First-principles data

PbGe2 in P-3m1; DFT (PBEsol); formation energy 0.2 eV/atom
In2Te3, ultrathin sheet; DFT (PBEsol); vacuum work function 5.4 eV
ordered Ba0.5Sr0.5NbO3 in P4/mmm, (001)-plane biaxial strain: -2.25%; DFT (PBEsol); out-of-plane strain normal to (001) 1.517 %
Sn3PtSe8 in C2/m, (001)-plane biaxial strain: +0.5%; rev-vdW-DF2; V/N 25 Å³/atom
MoTe2, ultrathin sheet, biaxially strained in plane by -2.4%; HSE06 hybrid DFT; ionization energy 5.1 eV
LuF3 in P-3m1; DFT (PBE) (remark: without LO-TO splitting); highest phonon wavenumber at q = 0 (without LO–TO splitting) 442 cm⁻¹ [measured: LuF3 (Pnma): highest zone-centre phonon = 528 cm⁻¹ (295 K, polarized Raman)]
Li4PCl in R-3m; WC; CBM effective mass 0.32 m_0
TiSi2O6 in C2; DFT (PBEsol); formation energy -2.9 eV/atom
Zn2MnGe2 in Imm2; WC; magnetization M 0.6 μB per atom
GaB3N2As2 in Pmm2, at a pressure of 4 GPa; rev-vdW-DF2; V/N 13 Å³/atom
CdGeCO in R3m; DFT (PBEsol); formation energy 0.4 eV/atom
chalcopyrite LiInSe2 in I-42d; PBE0@PBE; calculated E_g (direct) 3.136 eV [measured: LiInSe2 (Pna21): band gap = 2.8 eV (295 K, optical absorption)]
PdSbI in Pca21, -3% biaxial strain in the (001) plane; rev-vdW-DF2; V/N 26 Å³/atom
ordered Hf0.5Zr0.5NbN2 in P2/m; PET-OMat-S (machine-learned potential); V/N 11 Å³/atom
YScAl4N6 in Cm; rev-vdW-DF2 (remark: doubtful: it includes the strain energy of another functional's geometry); formation energy -1.6 eV/atom
Ga4ScAlN6 in Cm, ε_[001] = -1.2%, uniaxial; r2SCAN meta-GGA; V/N 12 Å³/atom